First-principles data

compound	symmetry	method	result	measured
MoP	Cmcm	TM	V/N 13.7 Å³ per atom	MoP (P-6m2): volume = 14.35 Å³/atom (diffraction)
SnS2	I4/mmm	r2SCAN+rVV10	near-Fermi-level density of states (DOS, window half-width ≈ 0.2 eV) 0.503 states/eV per atom	-